Simulation summary

8H-SiC by DFT-PBEsol => average volume per atom 10.4 Å³/atom [experiment: volume 10.34 Å³/atom (8-layer polytype, diffraction)]
MnTiO3 (R3c) by MACE-MPA-0 (machine-learned potential) (remark: not the ground state) => average volume per atom 11.5 Å³/atom [experiment: MnTiO3 (R-3): volume 10.89 Å³/atom (diffraction)]
YAgOS (I-4m2) by PET-MAD-S 1.6 (machine-learned potential) => average volume per atom 18.0 Å³/atom
TaSi6C5Ge2 (R3m) by GFN1-xTB (tight binding) => average volume per atom 14.9 Å³/atom
NbTaN2 (P-3m1) by DFT-r2SCAN => average volume per atom 10.8 Å³/atom
Ga2AlP3 (C222_1) by DFT-PBE => average volume per atom 20.9 Å³/atom
Si4GeSn3 (R3m), +0.8% isotropic strain within the (0001) plane by PET-MAD-S 1.6 (machine-learned potential) => average volume per atom 25.9 Å³/atom
SnGe3 (R3m), +1% isotropic strain within the (0001) plane by DFT-PBEsol => average volume per atom 26.1 Å³/atom
MgZn3O4 (P3m1) by DFT-r2SCAN => average volume per atom 11.9 Å³/atom
BeCd2ZnSe4 (Pm), +0.75% isotropic strain within the (100) plane by PET-MAD-S 1.6 (machine-learned potential) => average volume per atom 24.4 Å³/atom
In (Im-3m) by optB86b-vdW => average volume per atom 26.8 Å³/atom [experiment: In (I4/mmm): volume 26.14 Å³/atom (diffraction)]
Ti6GaBSb (P-6), uniaxially strained by -0.5% along [0001] by MACE-MPA-0 (machine-learned potential) => average volume per atom 16.0 Å³/atom
In3N2As (Imm2), +1% isotropic strain within the (001) plane by SevenNet-l3i5 (machine-learned potential) => average volume per atom 19.8 Å³/atom
GeSiCSn (P3m1) by DFT-PBE => average volume per atom 19.2 Å³/atom
GdAg6Ge4 (Amm2) by PBE+U => average volume per atom 19.6 Å³/atom
RhCu3 (Cmmm), -1.5% isotropic strain within the (001) plane by PET-OMAD-S (machine-learned potential) => average volume per atom 11.8 Å³/atom
Zn3Ag3AsP2 (P-6) by DFT-PBEsol => average volume per atom 16.7 Å³/atom
ZrPtSi4 (Amm2) by PET-OMat-S (machine-learned potential) (remark: doubtful: it relaxed to a cell whose proportions differ from the given one's by over 8%) => average volume per atom 15.6 Å³/atom
AuCuHg2Si2 (F222) by SevenNet-l3i5 (machine-learned potential) => average volume per atom 18.4 Å³/atom
orthorhombic tridymite (SiO2) (C222_1) by DFT-PBE => average volume per atom 15.7 Å³/atom [experiment: volume 15.08 Å³/atom (diffraction)]
Sn2Si3Ge5 (R3m) by SevenNet-l3i5 (machine-learned potential) => average volume per atom 24.6 Å³/atom
HfNbTi2Si4 (Pmmm), -1.6% isotropic strain within the (100) plane by PET-OMat-S (machine-learned potential) => average volume per atom 15.6 Å³/atom
SrPd2Sb2 (I4/mmm), under an applied pressure of 8 GPa by MACE-MPA-0 (machine-learned potential) => average volume per atom 22.0 Å³/atom
SnSi2Ge3 (Cm), Cm ordering, 44% unlike pairs by DFT (LDA) => average volume per atom 22.6 Å³/atom